Computed values

rock-salt PbTe (space group Fm-3m, #225) by vdW-DF-cx → Voigt–Reuss–Hill shear modulus 27.63 GPa, modulus of elasticity (Hill average) 68.79 GPa, C11 125.5 GPa, C12 4.64 GPa, C44 15.34 GPa [experiment: shear modulus 23.1 GPa, Young's modulus 58 GPa, C11 107.2 GPa (single crystal, 298 K, adiabatic), C12 7.7 GPa (single crystal, 298 K, adiabatic), C44 13.22 GPa (altaite, 298 K)]
AgTe3 (space group R3m, #160) by AM05 → D(E) averaged from about 0.2 eV below to about 0.2 eV above EF 0.572 states/eV per atom, ⟨vF⟩ 6.398 10⁵ m/s
TaAl5 (space group P-3m1) by WC → D(E) averaged from about 0.4 eV below to about 0.4 eV above EF 0.465 states/eV per atom
MoNbRu2 (space group P4/mmm, #123) by PET-MAD-S 1.6 (machine-learned potential) (remark: without LO-TO splitting) → maximum zone-center phonon frequency (no LO-TO splitting) 233 cm-1
KLaHf2O6 (space group Pmm2, #25) by MACE-MPA-0 (machine-learned potential) → Voigt–Reuss–Hill shear modulus 78.37 GPa, modulus of elasticity (Hill average) 199.1 GPa, Poisson's ratio (Hill) 0.270, polycrystalline longitudinal sound velocity 5.793 km/s, vt (polycrystal) 3.250 km/s, elastic Debye temperature θD 445.5 K
AgBiSe2 (space group P4/mmm) by LDA (remark: doubtful) → ⟨vF⟩ 3.723 10⁵ m/s
Na2H2OSe (space group Pm, #6), at 8 gigapascals by LDA (remark: doubtful) → hole conductivity effective mass (directional harmonic mean) 0.710 mₑ
Zn4S2SeTe (space group P1, #1) by PBE → length of lattice vector a 4.037 angstrom, unit-cell parameter b 6.979 angstrom, cell length c 6.983 angstrom, theoretical density 4.769 g cm⁻³, mean nearest-neighbour distance 2.415 angstrom
TaVO5 (space group Pm, #6), at 3 gigapascals by PBEsol → length of lattice vector a 3.747 angstrom, unit-cell parameter b 3.603 angstrom, cell length c 6.285 angstrom, theoretical density 6.197 g cm⁻³, mean nearest-neighbour distance 1.817 angstrom, minimum first-shell distance around O 1.677 angstrom
Cu2PbTiO4 (space group I-4m2) by MACE-MPA-0 (machine-learned potential) (remark: without LO-TO splitting) → maximum zone-center phonon frequency (no LO-TO splitting) 485 cm-1
PbTi2SnO6 (space group P4/mmm), at 3 GPa by PBE+U → hole conductivity effective mass (directional harmonic mean) 0.395 mₑ
orthorhombic SiSe2 by GW (G₀W₀@PBEsol) → computed bandgap energy 2.8 eV [experiment: SiSe2 (phase not stated): band gap 2.4 eV]
Mo6Mn4Ru5 (space group P42/mnm, #136) by PBE → net magnetic moment μ 0.0 μB per atom
cubic perovskite SrZrO3 by PBEsol → mean atomic volume 14 Å3/atom [experiment: SrZrO3 (Pnma): volume 13.79 Å³/atom (diffraction)]
KHg2 (space group Imma, #74), +2.4% axial strain in the [100] direction by PET-MAD-S 1.6 (machine-learned potential) → ΔE vs. the undeformed cell 1.096 meV/atom, applied uniaxial stress (σ > 0 for tension) 0.485 GPa
ordered InP0.5Sb0.5 (space group R3m, #160) by PBE+D3 (remark: doubtful: it includes the strain energy of another functional's geometry) → ΔHf -0.1 eV per atom
GeSi3 (space group Pmc21), +6.75% shear strain between [001] and [100] by PET-MAD-S 1.6 (machine-learned potential) (remark: without LO-TO splitting) → maximum zone-center phonon frequency (no LO-TO splitting) 489 cm-1 [experiment: Si0.75Ge0.25 (diamond-type random alloy, Fd-3m): highest zone-centre phonon 502 cm⁻¹ (film, 300 K, Raman scattering)]
AgAlO2 (space group P63/mmc, #194) by r2SCAN → computed bandgap energy 1.9 eV [experiment: AgAlO2 (orthorhombic β, Pna21): band gap 2.95 eV]
monoclinic InSe by PBE+D3(BJ) → computed smallest direct gap 1.010 eV [experiment: InSe (rhombohedral, R3m): smallest direct gap 1.35 eV]
Hf6Mn8Fe8Si7 (space group R3m, #160) by PBE → net magnetic moment μ 0.3 μB per atom
Th2BiN2 (space group I4/mmm, #139), at 4 gigapascals by PET-OMat-S (machine-learned potential) → wavenumber of the lowest-lying optical phonon at the Brillouin zone centre (negative if imaginary) 64.71 cm-1
ZrTaNb4N6 (space group C2/m, #12), at 5 gigapascals by r2SCAN → length of lattice vector a 16.21 angstrom, unit-cell parameter b 3.117 angstrom, cell length c 5.406 angstrom, theoretical density 9.321 g cm⁻³, mean nearest-neighbour distance 2.186 angstrom, minimum first-shell distance around Nb 2.165 angstrom
Bi2O3 (space group R-3c, #167) by PET-OMat-S (machine-learned potential) → mean atomic volume 17 Å3/atom [experiment: Bi2O3 (P-421c): volume 16.91 Å³/atom (diffraction)]
ordered Mg0.25Zn0.75O (space group Pmc21, #26), Pmc21 chemical order, 33% hetero-pairs by rigid-ion Morse (force field) → ΔE relative to the Pmn21 configuration -0.079 meV/atom